Calculated properties

1. Nb2O5 (Pbam): r²SCAN mean atomic volume 17.1 Å³ per atom; vs expt.: Nb2O5 (C2/c): volume = 11.91 Å³/atom (diffraction)
2. thiocarbamide (CH₄N₂S) (#14), pressurized to 8 GPa: r2SCAN+D4 effective mass of electrons 0.90 mₑ
3. GaCsCl₃ (#221), Pm-3m starting model: r²SCAN Hill-averaged Poisson ratio 0.298, polycrystalline longitudinal sound velocity 3.876 km/s, aggregate shear-wave velocity V_S 2.078 km/s, θ_D from elastic constants 229.6 K
4. W₈NbMo₂ (#12), pressurized to 6 GPa: GGA-PBEsol DOS near E_F (about ±0.4 eV) 0.462 states/eV per atom
5. gamma-Si3N4 (Fd-3m), +1.6% uniaxial strain along [110]: PET-OMAD-S (machine-learned potential) energy difference ΔE with respect to the unstrained lattice 3.921 meV/atom, longitudinal stress in uniaxial tension (+) or compression (−) 9.288 GPa
6. HfPt2S3Se3 (P3m1): rVV10 enthalpy of formation -0.70 eV atom⁻¹
7. Fe₂ZnSe₄ (#12): r²SCAN (remark: doubtful: the cell isn't fully relaxed; without LO-TO splitting) maximum zone-center phonon frequency (no LO-TO splitting) 323 cm-1
8. Hf2Ti2N (Cmmm): r²SCAN computed band gap E_g 0.00 eV
9. V4WC4P (R-3m): DFT-LDA mean atomic volume 9.9 Å³ per atom
10. MgZn2WN4 (I-42m): GGA-PBEsol mean atomic volume 12.3 Å³ per atom
11. K₂SBr₃Cl₃ (#42): mTASK strong-absorption edge at α = 10 × 10⁴ cm⁻¹ 2.619 eV, optical reflectivity at a wavelength of 589 nm 17.87 %, n at 589 nm 2.464, k (589 nm) 0.000, n at 193 nm 0.191, k (193 nm) 0.422
12. In₂NiIr₂Ti₃Mg (#38): SevenNet-0 (machine-learned potential) shear modulus (VRH average) 19.95 GPa, Hill-averaged Young's modulus 56.86 GPa, Hill-averaged Poisson ratio 0.425, polycrystalline longitudinal sound velocity 4.073 km/s, aggregate shear-wave velocity V_S 1.469 km/s, θ_D from elastic constants 194.1 K
13. ordered In₀.₇₅Ga₀.₂₅Se (#160): r2SCAN+D3(BJ) enthalpy of formation -0.65 eV atom⁻¹
14. HgCaBaP₂ (#36): PET-OMat-S (machine-learned potential) mean atomic volume 26.9 Å³ per atom
15. AuAg₂K₃As₂ (#13): HSE enthalpy of formation -0.47 eV atom⁻¹
16. Pb₃SiC₆ (#160): rev-vdW-DF2 DOS near E_F (about ±0.2 eV) 0.315 states/eV per atom